When SnS₂ (tin sulfide) (space group P4₂/mnm) is calculated with DFT-PBEsol (remark: without LO-TO splitting), the highest zone-center phonon frequency is 359 cm-1. As measured, SnS2 (P-3m1) has a highest zone-centre phonon of 339 cm⁻¹ (single crystal, room-temperature far-infrared reflectivity).
We ran SevenNet-l3i5 (machine-learned potential) on Ta₃W₃C₂N (space group P3) (remark: without LO-TO splitting) and found that its highest zone-center phonon frequency is 557 cm-1.